DFT results

pyrite-type PdN2, yttrium replacing palladium, 12.5% Y by DFT-r2SCAN (remark: doubtful) => cell parameter a 5.061 Å, average bond length at the dopant site (6 nearest neighbors) 2.347 Å, relative change in volume per atom 1.566 %
Nb5Bi (C2/m) by DFT-r2SCAN => cell parameter a 4.643 Å, cell parameter along the b axis 13.87 Å, unit-cell parameter c 3.544 Å
SrSnS2 (Pmn21) by DFT-PBEsol => cell parameter a 4.142 Å, cell parameter along the b axis 11.78 Å, unit-cell parameter c 4.173 Å, D_calc 4.410 g/cm3, average distance from each atom to its closest neighbor 2.858 Å, shortest interatomic distance d_min 2.782 Å
HfTaW2Si2 (Fmm2), titanium replacing tungsten, 12.5% Ti by DFT-r2SCAN => cell parameter a 5.053 Å, cell parameter along the b axis 8.743 Å, unit-cell parameter c 8.521 Å, average bond length at the dopant site (15 nearest neighbors) 3.001 Å, relative change in volume per atom 0.475 %
ScFeIn5 (Pmmm), ruthenium replacing iron, 1 in 4 by DFT-r2SCAN => cell parameter a 4.547 Å, cell parameter along the b axis 4.547 Å, unit-cell parameter c 7.371 Å, average bond length at the dopant site (8 nearest neighbors) 2.730 Å, relative change in volume per atom 0.148 %
InAlAsSb (R3m), Sn substituting for Sb (next to 1 Al and 3 In), 1 in 8 by DFT-r2SCAN => cell parameter a 4.311 Å, unit-cell parameter c 42.99 Å, average bond length at the dopant site (4 nearest neighbors) 2.714 Å, relative change in volume per atom -0.233 %
CaZn2Al2 (Cmme) by DFT-r2SCAN => cell parameter a 5.892 Å, cell parameter along the b axis 5.899 Å, unit-cell parameter c 11.06 Å
Ag3AsS4 (Pmn21) by DFT-r2SCAN => cell parameter a 7.815 Å, cell parameter along the b axis 6.972 Å, unit-cell parameter c 6.619 Å; vs observed: a = 7.801, b = 6.973, c = 6.567 Å (diffraction, on the paper's own axes)
Y6CoBi2 (P-62m) by DFT-r2SCAN => cell parameter a 8.370 Å, unit-cell parameter c 4.131 Å, D_calc 6.694 g/cm3, average distance from each atom to its closest neighbor 3.091 Å, average distance between Bi and its 9 nearest neighbours 3.298 Å
Au4Ag (I4/mmm) by DFT-r2SCAN => cell parameter a 2.926 Å, unit-cell parameter c 20.41 Å
Fr4TlBr5 (I4) by DFT-r2SCAN => cell parameter a 11.51 Å, unit-cell parameter c 7.397 Å, D_calc 5.069 g/cm3, average distance from each atom to its closest neighbor 3.454 Å, shortest interatomic distance d_min 3.123 Å
Ag5ZnIn (P4/mmm), tin replacing indium, 1 in 4 by DFT-r2SCAN => cell parameter a 4.257 Å, unit-cell parameter c 7.140 Å, average bond length at the dopant site (12 nearest neighbors) 2.980 Å, relative change in volume per atom 0.314 %
Hf2TaSe3Te3 (Cm) by r²SCAN+D3(BJ) => cell parameter a 14.74 Å, cell parameter along the b axis 3.762 Å, unit-cell parameter c 9.302 Å
Ti3TaN (Pm-3m) by DFT-r2SCAN => cell parameter a 4.163 Å
NiAg2CuO4 (P2/m) by DFT-PBEsol => cell parameter a 5.217 Å, cell parameter along the b axis 2.883 Å, unit-cell parameter c 6.279 Å
MnCo (Pmma) by DFT-PBEsol => cell parameter a 3.882 Å, cell parameter along the b axis 2.413 Å, unit-cell parameter c 4.269 Å, D_calc 9.460 g/cm3, average distance from each atom to its closest neighbor 2.391 Å, shortest interatomic distance d_min 2.389 Å
Cr5Rh (P4/mmm) by DFT-r2SCAN (remark: doubtful) => cell parameter a 2.967 Å, unit-cell parameter c 9.011 Å
SnGe9Si2 (Cm) by DFT-r2SCAN => cell parameter a 13.37 Å, cell parameter along the b axis 4.031 Å, unit-cell parameter c 11.43 Å
CsKNaP (P-3m1) by DFT-r2SCAN => cell parameter a 5.224 Å, unit-cell parameter c 11.85 Å
Zr3Fe (Cmcm), manganese replacing iron, 1 in 6 by DFT-r2SCAN => cell parameter a 3.252 Å, cell parameter along the b axis 10.96 Å, unit-cell parameter c 8.964 Å, average bond length at the dopant site (6 nearest neighbors) 2.599 Å, relative change in volume per atom 0.151 %
Ga2SeTe2 (Cm), antimony replacing tellurium, 1 in 14 by DFT-r2SCAN => cell parameter a 7.274 Å, cell parameter along the b axis 12.15 Å, unit-cell parameter c 4.143 Å, average bond length at the dopant site (3 nearest neighbors) 2.638 Å, relative change in volume per atom -0.640 %
Ag5ZnSb (P4/mmm), In substituting for Zn, 12.5% In by DFT-PBEsol => cell parameter a 4.047 Å, unit-cell parameter c 8.007 Å, average bond length at the dopant site (12 nearest neighbors) 2.896 Å, relative change in volume per atom 0.774 %
In4Ga2TeSe5 (P3m1) by r²SCAN+D3(BJ) => cell parameter a 3.986 Å, unit-cell parameter c 25.12 Å
Bi2SSe2 (C2/m), tin replacing bismuth, 1 in 14 by DFT-r2SCAN => cell parameter a 7.140 Å, cell parameter along the b axis 12.49 Å, unit-cell parameter c 4.065 Å, average bond length at the dopant site (6 nearest neighbors) 2.809 Å, relative change in volume per atom -1.213 %